Calculated properties

PET-OMat-S (machine-learned potential) gives wolframite-type WNiO4 an atomic volume of 11 Å³ per atom. In the lab, WNiO4 (P2/c) shows a volume of 10.65 Å³/atom (diffraction). HSE gives tetragonal Li4Cu3 intermetallic (I4/mmm) an atomic volume of 15 Å³ per atom. MACE-MPA-0 (machine-learned potential) gives trigonal Ir3RhCo6 intermetallic (P3m1) a c44 of 97.65 GPa, a ν_VRH of 0.291, a longitudinal sound velocity v_l (polycrystalline) of 5.643 km/s, a transverse wave speed c_T in a polycrystalline solid of 3.065 km/s and a Debye temperature from elastic constants of 437.4 K. rVV10 gives rhombohedral tin sulfide SnS2 (R-3m) a theoretical bandgap of 1.1 eV. As measured, SnS2 (hexagonal, P-3m1) has a band gap of 2.22 eV (300 K). MS2 predicts that monoclinic Y6AsBi3Sb2 (C2) has an electronic density of states near the Fermi level (within about 0.4 eV) of 0.165 states/eV per atom. GGA-PBEsol predicts that rhombohedral barium strontium lutetium oxide Ba2SrLu4O9 (R32) (pressurized to 20 GPa) (remark: doubtful) has an electron effective mass of 2.51 m_0. PET-OMAD-S (machine-learned potential) gives tetragonal tungsten selenide WSe3 (P4/mbm) an atomic volume of 35 Å³ per atom. LDA gives hexagonal LaFe2Ga intermetallic (P6_3/mmc) (remark: doubtful) a MAE per atom (> 0 for easy axis) of 0.019 meV atom⁻¹, an E_MCA/V (easy axis positive) of 0.172 MJ/m³ and an orbital magnetic moment μ_L of the most magnetic species of 0.015 μB. LDA predicts that WCoPt2 (P4/mmm) (remark: not the ground state) has an electronic density of states near the Fermi level (within about 0.2 eV) of 1.473 states/eV per atom, an average v_F of 2.457 10⁵ m/s and a largest atomic spin magnetic moment of 0.000 μB. r²SCAN gives tetragonal potassium copper gold chloride K2CuAuCl6 (I4/mmm) an index of refraction n for 193 nm light of 1.662 and a 193 nm extinction coefficient of 0.223. PBEsol+DMFT predicts that CrAg3Se4 (P-43m) has a largest persistent d-electron local moment in the paramagnet of 1.617 μB, a highest instantaneous on-site magnetic moment of the d electrons of 2.431 μB and a quasiparticle mass renormalisation of 2.491. GGA-PBEsol gives Sc2PdSi2 (C2/m) (remark: doubtful: the average over energy may be far from the value at the Fermi level itself, and can even change the other way) an electronic density of states near the Fermi level (within about 0.2 eV) of 0.711 states/eV per atom. GGA-PBEsol gives rhombohedral lead magnesium tin selenide Pb3MgSnSe5 (R-3m) (R-3m ordering, 33% unlike pairs) an energy relative to the R3m ordering of 0.032 meV atom⁻¹. HSE predicts that rhombohedral Ga5In3P6As2 (R3m) has a theoretical bandgap of 1.1 eV. mBJ predicts that orthorhombic ordered Sn0.75Ge0.25O2 (C222) (remark: doubtful) has a m_h* (harmonic average over directions) of 3.735 m_0. GGA-PBEsol predicts that monoclinic barium titanium aluminum oxide BaTi2AlO6 (Cm) (-2% [001] uniaxial strain) has an electronic density of states near the Fermi level (within about 0.2 eV) of 0.301 states/eV per atom, a spin polarization P close to the Fermi level of 73.60 %, a largest atomic spin magnetic moment of 0.496 μB, a strain energy of 4.187 meV atom⁻¹ and a uniaxial stress (+ tensile, − compressive) of -5.909 GPa. WC gives orthorhombic ordered Zr0.75Ti0.25Se (Fdd2) a theoretical bandgap of 0.0 eV. GGA-PBEsol gives tetragonal TaCr7 intermetallic (I4/mmm) (pressurized to 6 GPa) an atomic volume of 12 Å³ per atom. GGA-PBEsol predicts that CaRhCoP2 (I-4m2) (+1.5% biaxial strain in the (100) plane) has an atomic volume of 15 Å³ per atom. HSE gives Pb5HgSe6 (C2/m) a length of lattice vector a of 7.493 Å, a unit-cell parameter b of 12.87 Å, a unit cell dimension c of 7.535 Å, a mass density of 8.317 g/cc, a mean nearest-neighbour distance of 2.954 Å and a β (conventional cell) of 109.9 deg. r²SCAN gives tetragonal Co4CdIn3 intermetallic (P4/mmm) (constrained to the Co4ZnIn3 lattice) a theoretical bandgap of 0.0 eV. HSE gives rhombohedral Ta3HfC3Si (R3m) a theoretical bandgap of 0.0 eV. HSE gives cubic ruthenium silicide Ru3Si (Fm-3m) (remark: doubtful: the cell is unstable against strain in DFT) a compression modulus of 265 GPa. HISS predicts that tetragonal Dy2CuGa intermetallic (P4/mmm) (-0.75% [001] uniaxial strain) (remark: not the ground state) has an electronic density of states near the Fermi level (within about 0.2 eV) of 0.470 states/eV per atom, a spin polarization P close to the Fermi level of 10.60 % and a largest atomic spin magnetic moment of 5.080 μB.